DFT results

compound	space group	case	experiment	functional	remark	result
Pt-Ag compound Pt$_5$Ag$_6$	Cm	-	-	r²SCAN	-	lattice constant a 14.67 Å; lattice constant b 2.796 Å; lattice constant c 8.697 Å
ordered Ga$_{0.375}$Al$_{0.625}$P	Amm2	Sn-for-Ga substitution (Sn$_\text{Ga}$) (site 2 of 2), 1 in 6	-	r²SCAN	-	lattice constant a 3.884 Å; lattice constant b 7.827 Å; lattice constant c 21.85 Å; mean distance from the doped site to its 4 nearest neighbours 2.548 Å; change in volume per atom 1.507 %
CaYRh$_4$Ge$_4$ (calcium yttrium rhodium germanide)	Cmmm	Co-for-Rh substitution (Co$_\text{Rh}$), 1 in 12	-	r²SCAN	-	lattice constant a 5.820 Å; lattice constant b 5.820 Å; lattice constant c 10.31 Å; mean distance from the doped site to its 4 nearest neighbours 2.359 Å; change in volume per atom -0.837 %
MgPt3	Cmmm	Ag substituting for Pt (next to 4 Mg and 8 Pt), 4.17% Ag	-	r²SCAN	-	lattice constant a 5.635 Å; lattice constant b 7.603 Å; lattice constant c 2.863 Å; mean distance from the doped site to its 12 nearest neighbours 2.807 Å; change in volume per atom 0.522 %
Sc$_3$InAl$_2$N$_6$ (scandium indium aluminum nitride)	P2/m	-	-	r²SCAN	-	lattice constant a 5.413 Å; lattice constant b 3.101 Å; lattice constant c 7.638 Å
LaYMn$_4$Si$_4$ (lanthanum yttrium manganese silicide)	P4/mmm	Re-for-Mn substitution (Re$_\text{Mn}$), 1 in 12	-	r²SCAN	-	lattice constant a 3.956 Å; lattice constant c 10.74 Å; mean distance from the doped site to its 4 nearest neighbours 2.417 Å; change in volume per atom 1.032 %
Nb-Ir-Sn compound Nb$_6$IrSn	Pm$\bar{3}$	Sb-for-Sn substitution (Sb$_\text{Sn}$), 1 in 4	-	r²SCAN	-	lattice constant a 5.218 Å; mean distance from the doped site to its 12 nearest neighbours 2.923 Å; change in volume per atom -0.072 %
Pt$_2$Si$_3$ (platinum silicide)	P6$_3$/mmc	Ge-for-Pt substitution (Ge$_\text{Pt}$), 1 in 12	-	r²SCAN	-	lattice constant a 3.943 Å; lattice constant c 11.97 Å; mean distance from the doped site to its 8 nearest neighbours 2.671 Å; change in volume per atom 1.360 %
tetragonal silicon disulfide	-	-	a = 5.42, c = 8.718 Å (diffraction)	HSE06	-	lattice constant a 5.593 Å; lattice constant c 8.669 Å
In2Si2O7	C2/m	B substituting for Si, 1 in 8	-	HSE06	-	lattice constant a 6.585 Å; lattice constant b 8.641 Å; lattice constant c 4.680 Å; mean distance from the doped site to its 4 nearest neighbours 1.483 Å; change in volume per atom -1.355 %
ZrSi$_2$O$_6$	C2/c	As-for-O substitution (As$_\text{O}$) (site 3 of 3), 1 in 24	-	HSE06	-	lattice constant a 10.07 Å; lattice constant b 9.124 Å; lattice constant c 5.522 Å; mean distance from the doped site to its 2 nearest neighbours 2.277 Å; change in volume per atom 3.161 %
SmTlSe$_2$ (samarium thallium selenide)	R$\bar{3}$m	-	a = 4.27, c = 23.1 Å (α-NaFeO2 type); SmTlSe2 (monoclinic): density = 6.94 g/cm³ (X-ray)	PBEsol	-	lattice constant a 4.238 Å; lattice constant c 22.20 Å; density 7.396 g/cm³; mean distance to the nearest neighbour 2.992 Å; mean distance from Tl to its 6 nearest neighbours 3.241 Å
Mo$_3$CoNi$_2$Si$_3$ (molybdenum cobalt nickel silicide)	Imm2	-	-	r²SCAN	-	lattice constant a 3.708 Å; lattice constant b 4.054 Å; lattice constant c 17.07 Å; density 7.096 g/cm³; mean distance to the nearest neighbour 2.372 Å; shortest distance between two atoms 2.346 Å
Ba$_3$In$_2$O$_6$ (barium indium oxide)	I4/mmm	-	a = 4.192, c = 21.689 Å (diffraction)	r²SCAN	-	lattice constant a 4.203 Å; lattice constant c 21.65 Å
Na$_2$CdSnCl$_6$ (sodium cadmium tin chloride)	R3	S-for-Cl substitution (S$_\text{Cl}$) (site 1 of 2), 1 in 24	-	HSE06	-	lattice constant a 6.985 Å; lattice constant c 18.79 Å; mean distance from the doped site to its 4 nearest neighbours 2.640 Å; change in volume per atom -0.562 %
ZrNiInSe$_3$ (zirconium nickel indium selenide)	Cmcm	-	-	r²SCAN	-	lattice constant a 3.717 Å; lattice constant b 14.39 Å; lattice constant c 10.00 Å
ordered CdS$_{0.5}$Te$_{0.5}$	Pm	Ag-for-Cd substitution (Ag$_\text{Cd}$) (site 4 of 6), 1 in 12	-	r²SCAN	-	lattice constant a 7.537 Å; lattice constant b 4.348 Å; lattice constant c 10.89 Å; mean distance from the doped site to its 4 nearest neighbours 2.698 Å; change in volume per atom -1.304 %
KCeSiS$_4$	P2$_1$/m	N-for-S substitution (N$_\text{S}$) (site 2 of 3), 12.5% N	-	PBEsol	-	lattice constant a 6.270 Å; lattice constant b 6.441 Å; lattice constant c 8.491 Å; mean distance from the doped site to its nearest neighbour 1.691 Å; change in volume per atom -4.565 %
neptunium (Np)	P4/nmm	-	a = 4.9, c = 3.39 Å (β (Ad), form stable at 278-540 C), density = 19.36 g/cm³ (β, high-temperature phase)	r²SCAN	-	lattice constant a 4.570 Å; lattice constant c 3.475 Å; density 21.69 g/cm³; mean distance to the nearest neighbour 2.523 Å; shortest distance between two atoms 2.523 Å
Ta3B4	Immm	Sn substituting for Ta (7-fold site), 1 in 15	-	r²SCAN	-	lattice constant a 3.114 Å; lattice constant b 3.319 Å; lattice constant c 14.09 Å; mean distance from the doped site to its 7 nearest neighbours 2.517 Å; change in volume per atom 0.979 %
body-centered cubic tungsten	-	Zr on a lattice site (Zr$_\text{W}$), 1 in 32	-	r²SCAN	-	lattice constant a 3.178 Å; mean distance from the doped site to its 8 nearest neighbours 2.795 Å; change in volume per atom 0.761 %
Sc-Cu-In compound ScCu$_4$In	F$\bar{4}$3m	Ni-for-Cu substitution (Ni$_\text{Cu}$), 1 in 16	-	r²SCAN	-	lattice constant a 7.005 Å; mean distance from the doped site to its 6 nearest neighbours 2.478 Å; change in volume per atom -0.407 %
Ag-Cu compound Ag$_2$Cu	P$\bar{3}$m1	Pb-for-Ag substitution (Pb$_\text{Ag}$) (site 2 of 3), 1 in 24	-	r²SCAN	-	lattice constant a 2.833 Å; lattice constant c 20.44 Å; mean distance from the doped site to its 12 nearest neighbours 2.952 Å; change in volume per atom 1.984 %
Ba-Zn-Sn compound Ba$_2$ZnSn	P2$_1$/m	Sb-for-Sn substitution (Sb$_\text{Sn}$), 1 in 8	-	r²SCAN	-	lattice constant a 7.054 Å; lattice constant b 4.841 Å; lattice constant c 9.509 Å; mean distance from the doped site to its 2 nearest neighbours 3.080 Å; change in volume per atom 0.069 %
yttrium pentaphosphide (YP$_5$)	P2$_1$/m	Ca-for-Y substitution (Ca$_\text{Y}$), 1 in 6	-	r²SCAN	-	lattice constant a 4.974 Å; lattice constant b 9.435 Å; lattice constant c 5.384 Å; mean distance from the doped site to its 8 nearest neighbours 3.041 Å; change in volume per atom 0.375 %
nickel orthosilicate spinel	-	Be-for-Ni substitution (Be$_\text{Ni}$), 12.5% Be	-	HSE06	-	lattice constant a 8.003 Å; mean distance from the doped site to its 6 nearest neighbours 2.016 Å; change in volume per atom -1.658 %
CsLiMnTe$_2$ (cesium lithium manganese telluride)	I$\bar{4}$m2	Cr-for-Mn substitution (Cr$_\text{Mn}$), 1 in 5	-	r²SCAN	not the ground state	lattice constant a 4.647 Å; lattice constant c 15.36 Å; mean distance from the doped site to its 4 nearest neighbours 2.779 Å; change in volume per atom 0.156 %
ordered Sn$_{0.25}$Ge$_{0.75}$Se$_2$	C2	-	-	HSE06	-	lattice constant a 8.598 Å; lattice constant b 9.691 Å; lattice constant c 8.607 Å; β of the conventional cell 90.02 °
Cs$_2$ZnS$_2$ (cesium zinc sulfide)	Ibam	-	-	r²SCAN	-	lattice constant a 7.271 Å; lattice constant b 13.92 Å; lattice constant c 6.389 Å
Zr-Zn-In-Al compound ZrZnInAl	Pmmm	Au-for-Zn substitution (Au$_\text{Zn}$), 1 in 8	-	r²SCAN	-	lattice constant a 4.153 Å; lattice constant b 4.162 Å; lattice constant c 4.265 Å; mean distance from the doped site to its 12 nearest neighbours 2.971 Å; change in volume per atom 0.527 %
SrMoGeO$_5$	C2/c	-	-	r²SCAN	-	lattice constant a 6.903 Å; lattice constant b 9.216 Å; lattice constant c 7.368 Å
Ni-Cu compound Ni$_3$Cu	C2/m	-	-	r²SCAN	-	lattice constant a 4.283 Å; lattice constant b 2.469 Å; lattice constant c 8.224 Å